{"formula": "beta-Si3N4", "sg": "P63/m", "xc": "GGA-PBE", "lowest optical phonon at the zone centre (negative if imaginary) [cm⁻¹]": 176.4, "mean electronic relative permittivity": 4.281, "long-wavelength refractive index (mean over directions)": 2.069, "birefringence (extraordinary less ordinary index)": 0.022, "measured": "electronic permittivity 4, refractive index 2.05 (β, at 589 nm, least principal value)"}
{"formula": "2H-Ge", "xc": "r²SCAN", "lowest optical phonon at the zone centre (negative if imaginary) [cm⁻¹]": 54.84}